According to r2SCAN meta-GGA, cubic lithium antimonide has a softest optical mode frequency at q = 0 (negative if unstable) of 164.7 cm^-1.

Measurements on WS2 (R3m) find a volume of 17.74 Å³/atom (diffraction). At the r2SCAN+D3(BJ) level, 3R-WS2 (R3m) shows an average volume per atom of 18.0 Å³ per atom.